formula, space group, theory, remark, result, expt.
epsilon-silver vanadium oxide, "C2/m, monoclinic", HSE06, -, computed direct band gap 2.10 eV; computed E_gap with SO coupling 1.86 eV, "Ag2V4O11 (C2/m): band gap 2.1 eV (nanostructure, UV-vis absorption)"
orthorhombic BeCd3S4, "Pmn21, orthorhombic", HSE06, -, computed direct band gap 2.79 eV, -
high-pressure clinoenstatite (magnesium metasilicate), -, r2SCAN+U, -, computed direct band gap 5.71 eV, "MgSiO3 (enstatite, Pbca): band gap 8.8 eV (300 K, normal-incidence specular reflectance)"
monoclinic zinc tungsten oxide, "P2/c, monoclinic", HSE06, -, computed direct band gap 4.44 eV; computed E_gap with SO coupling 4.41 eV, -
orthorhombic O4SbTa, "Pnna, orthorhombic", HSE06, -, computed direct band gap 4.19 eV, "O4SbTa (Pna21): band gap 3.7 eV (powder, diffuse reflectance)"
K4CaF6, R-3c, HSE06, -, computed direct band gap 8.39 eV, -
orthorhombic Lu3O7Sb, "Cmcm, orthorhombic", HSE06, -, computed direct band gap 4.93 eV; computed E_gap with SO coupling 4.62 eV, -
brownmillerite In2O5Sr2, -, HSE06, -, computed direct band gap 2.36 eV; theoretical density 5.75 g cm⁻³; energy relative to competing phases 28 meV atom⁻¹, -
orthorhombic CdGeIn2N4, "Pmn21, orthorhombic", HSE06, -, computed direct band gap 1.39 eV; computed E_gap with SO coupling 1.39 eV, -
hexagonal CdKSb, "P63/mmc, hexagonal", HSE06, -, computed direct band gap 0.83 eV; computed E_gap with SO coupling 0.61 eV, -
triclinic Zn2C8O8N12H20ICl3, "P1, triclinic", HSE06+D3, -, computed direct band gap 5.42 eV; computed E_gap with SO coupling 5.13 eV; theoretical density 2.22 g cm⁻³; energy relative to competing phases 24 meV atom⁻¹, -
Y2MnSbO7, C2/m, r2SCAN, -, computed direct band gap 0.56 eV, -
AgBiO2, P21/m, HSE06, -, computed direct band gap 2.89 eV, -
monoclinic C3N6Tb2, "C2/m, monoclinic", HSE06, 4f levels left out, computed direct band gap 3.77 eV, -
In2Ti2O7, Fd-3m, HSE06, -, computed direct band gap 2.25 eV, -
monoclinic Li4N6Si2Sr3, "C2/m, monoclinic", HSE06, -, computed direct band gap 3.25 eV; computed E_gap with SO coupling 3.23 eV, -
hexagonal BCNa, "P63/mmc, hexagonal", HSE06, -, computed direct band gap 2.03 eV, -
triclinic Cs2O2Pb, "P-1, triclinic", r2SCAN+rVV10, -, computed direct band gap 2.09 eV, -
stannite CdCu2SiTe4, "I-42m, tetragonal", HSE06, -, computed direct band gap 1.33 eV; computed E_gap with SO coupling 1.07 eV, -
monoclinic Ga4O8Sn, "C2/m, monoclinic", HSE06, -, computed direct band gap 4.15 eV, -
Ca4Al2Si2O11, C2, HSE06, -, computed direct band gap 6.61 eV, -
trigonal CdGeO6Te, "P312, trigonal", HSE06, -, computed direct band gap 4.30 eV, -
rhombohedral HPSr, "R3m, rhombohedral", HSE06, -, computed direct band gap 2.54 eV; computed E_gap with SO coupling 1.51 eV; theoretical density 3.17 g cm⁻³; energy relative to competing phases -55 meV atom⁻¹, -
tetragonal dilithium cyanamide, "I4/mmm, tetragonal", HSE06, -, computed direct band gap 4.92 eV, -